First-principles data

## PtAgBi2 (space group P-3m1), (10-10) surface, 7.7 Å film
mBEEF results
density of states N(E) averaged over approximately EF ± 0.2 eV: 0.417 states/eV per atom

## HfTiCoIn (space group P4mm, #99)
hybrid DFT (HSE06) results
density of states N(E) averaged over approximately EF ± 0.2 eV: 0.541 states/eV per atom
spin polarisation in the vicinity of the Fermi level: -5.32 %
max. atomic spin moment ms: 1.724 μ_B

## SrPd2Sb2, (100) film, thickness ≈ 14 Å
DFT (r2SCAN) results
density of states N(E) averaged over approximately EF ± 0.2 eV: 0.449 states/eV per atom

## Ru4Ni3 (space group C2/m), (001) surface, 22.8 Å film
DFT (LDA) results
density of states N(E) averaged over approximately EF ± 0.2 eV: 1.178 states/eV per atom

## NbPt2, (110) film, approximately 10 Å thick, with Ti on the outermost Nb sites
hybrid DFT (HSE06) results
density of states N(E) averaged over approximately EF ± 0.2 eV: 0.350 states/eV per atom

## Sc2Pd2Sn (0001) (space group R-3m, #166), slab thickness = 9.8 Å
DFT (LDA) results
density of states N(E) averaged over approximately EF ± 0.2 eV: 0.793 states/eV per atom

## SrMnGe (space group P4/nmm)
DFT (r2SCAN) results
density of states N(E) averaged over approximately EF ± 0.2 eV: 0.650 states/eV per atom
spin polarisation in the vicinity of the Fermi level: -9.00 %
max. atomic spin moment ms: 3.304 μ_B
measured: ordered moment 3.29 μB (powder, for Mn, neutron diffraction)

## NbNi2Si2 (100) (space group I4/mmm, #139), slab thickness = 5.4 Å
HISS results
density of states N(E) averaged over approximately EF ± 0.2 eV: 0.545 states/eV per atom